Simulation summary

[PBE] AcTe (space group Pm-3m): average volume per atom = 33.7 Å³/atom
[r2SCAN+rVV10] ClGaTe (space group Pnnm): net magnetic moment μ = 0.00 μB/atom
[r²SCAN] Mn5FeIr2Ge (space group Pmn21): maximum on-site magnetic moment = 3.57 Bohr magnetons, magnetisation μ0M = 0.00 T, magnitude of the spin polarization at the Fermi level = 0.0 %, FM stabilisation energy against the most favourable competing order = -207 meV per magnetic atom
[PBE] AlBeIr (space group P-62m): net magnetic moment μ = 0.00 μB/atom
[PBEsol] Cu3Rh2Sr (space group P6/mmm): net magnetic moment μ = 0.00 μB/atom
[PET-MAD] Na3Li5F8 (space group F222), temperature: 800: average coefficient of linear thermal expansion between 300 K and 800 K from MD simulations using a universal machine-learning potential = 46.9 ×10⁻⁶ K⁻¹, axial CTE anisotropy α_max − α_min (300–800 K, universal MLIP MD) = 12.7 ×10⁻⁶ K⁻¹
[r²SCAN] Pd3Pt3SiSn2 (space group P-62m): net magnetic moment μ = 0.00 μB/atom
[r2SCAN+rVV10] SrPo (space group Fm-3m): average volume per atom = 39.5 Å³/atom [expt.: volume = 39.23 Å³/atom (diffraction)]
[r²SCAN] Eu2Na2O5Zn (space group P3m1) (remark: the magnetic order is undecided): net magnetic moment μ = 1.20 μB/atom
[HSE06] BCuO2 (space group R-3m): theoretical band gap = 2.96 eV
[r²SCAN] AlCs2NaSb2 (space group Ibam): mass per unit volume = 4.12 g cm⁻³, decomposition energy (negative if stable) = -64 meV atom⁻¹, cohesive energy (E_coh) = 2.49 eV atom⁻¹
[r2SCAN+rVV10] MnScSb2O6 (space group P-1): net magnetic moment μ = 0.00 μB/atom
[r2SCAN+rVV10] HfNa2S3 (space group C2/m): mass per unit volume = 4.35 g cm⁻³, decomposition energy (negative if stable) = -187 meV atom⁻¹, cohesive energy (E_coh) = 4.76 eV atom⁻¹
[r²SCAN] BaGeF4 (space group P4/nmm): mass per unit volume = 4.95 g cm⁻³, decomposition energy (negative if stable) = 84 meV atom⁻¹, cohesive energy (E_coh) = 4.78 eV atom⁻¹
[HSE06] TiFeAlC (space group P4/nmm): theoretical band gap = 0.00 eV
[HSE06] Bi2O3 (space group Pnma): theoretical band gap = 2.78 eV [expt.: Bi2O3 (tetragonal): band gap = 2.78 eV]
[r2SCAN+U] MnTi6TeO16 (space group Cmmm): average volume per atom = 10.7 Å³/atom
[PET-OMAD, anharmonic (SCPH), at 300 K, on a structure that the potential relaxed and DFT didn't] BaF8Sc2 (space group Fm-3m), temperature: 300: V(300 K) from SCPH with an ML potential = 26.38 Å³/atom
[r2SCAN+rVV10] ArO4Sn2Th (space group P4/mmm): mass per unit volume = 5.73 g cm⁻³, cohesive energy (E_coh) = 5.32 eV atom⁻¹
[r²SCAN] C4MgSr (space group P42/nnm): formation energy from the elements = 0.14 eV atom⁻¹
[HSEsol] Cs2Zn3TeS3 (space group C2): theoretical band gap = 3.36 eV
[r2SCAN+D4] GeSbI (space group P3m1): formation energy from the elements = -0.04 eV atom⁻¹
[DD-r2SCANH] BLiO4Si (space group I-4): theoretical band gap = 11.02 eV
[r²SCAN] Ca2F7Gd (space group Immm) (remark: the magnetic order is undecided): maximum on-site magnetic moment = 6.87 Bohr magnetons, magnetisation μ0M = 0.64 T, FM stabilisation energy against the most favourable competing order = 0.0 meV per magnetic atom